Compound, Space group, Theory, Remark, Average volume per atom [A^3/atom], expt.
TaNbNi, Fddd, MACE-MPA-0 (machine-learned potential), -, 16.0, -
Rb₂AgNiF₆, "Fm3̄m, no. 225", PBEsol, -, 14.8, -
LaY₃Ag₂, "P4/mmm, no. 123", HSE06, -, 28.3, -
Sc₆Sn₂O, "Fm3̄m, no. 225", MACE-MPA-0 (machine-learned potential), -, 20.4, -
Ba₄CaZn, "P4/mmm, no. 123", r2SCAN+SOC, -, 50.8, -
PbCd₃Se₃S, "Cm, no. 8", PET-MAD-S 1.6 (machine-learned potential), -, 28.8, -
Ru₂PtCoAl₄, "P4/mmm, no. 123", PBEsol, -, 13.0, -
Cs₃Bi₃S₃TeSe₂, "Cm, no. 8", MACE-MPA-0 (machine-learned potential), -, 34.5, -
Ba10As3P3, Amm2, PBEsol, -, 35.4, -
ordered InP₀.₈Sb₀.₂, "Imm2, no. 44", MACE-MPA-0 (machine-learned potential), -, 28.2, -
Sr₃LiPd₃, "Cmcm, no. 63", PET-MAD-S 1.6 (machine-learned potential), -, 25.2, -
Cs₂Se₃, "Cmc2₁, no. 36", PET-OMAD-S+D3(BJ) (machine-learned potential), -, 32.4, volume 37.86 Å³/atom (diffraction)
ordered PdSe₀.₅S₀.₅, "P4₂, no. 77", PET-MAD-S 1.6 (machine-learned potential), -, 18.6, -
Cd2Zn4S2TeSe3, Cm, r2SCAN, -, 24.5, -
IrIn, "C2/m, no. 12", PBEsol, -, 18.0, -
Mg₃PtAu₂, "P4/mmm, no. 123", r2SCAN, -, 16.8, -
Sc₃Zr₂Co₂, "C2/m, no. 12", r2SCAN, -, 19.5, -
Y₈CoAgAu, "Cm, no. 8", WC, -, 25.4, -
Y₃PtIn₃Sn₂, "P6̄2m, no. 189", MACE-MPA-0 (machine-learned potential), -, 24.8, -
TiRh₂Sn, "I4/mmm, no. 139", r2SCAN, -, 15.5, -
NiCu8, I4/mmm, r2SCAN, -, 11.3, -
MgScTi₄Ni₆, "I4/mmm, no. 139", PBEsol, -, 13.7, -
BaMo₂F₈, "Immm, no. 71", SevenNet-l3i5 (machine-learned potential), not the ground state, 16.1, -
Sc₂SbS, "Pnma, no. 62", r2SCAN, -, 22.2, -
TiPd₃, "I4/mmm, no. 139", r2SCAN, -, 14.8, TiPd3 (Pm-3m): volume 13.94 Å³/atom (diffraction)
Bi₆Se₂S₄Te₃, "Cm, no. 8", HSE06+D3, -, 29.8, -
Hf4AlC2Se, P-6m2, r2SCAN, -, 16.2, -
MoCrP4, Cm, r2SCAN, -, 13.6, -
Cu₄Sn₃Pb₅, "P4̄3m, no. 215", PET-OMat-S (machine-learned potential), -, 24.6, -
Mg2NdSi2, P4/mmm, PBEsol, -, 20.4, -
Y₈Bi₂TeS₅, "Immm, no. 71", PBEsol, -, 23.9, -
YZnFeO6, P312, r2SCAN, -, 11.5, -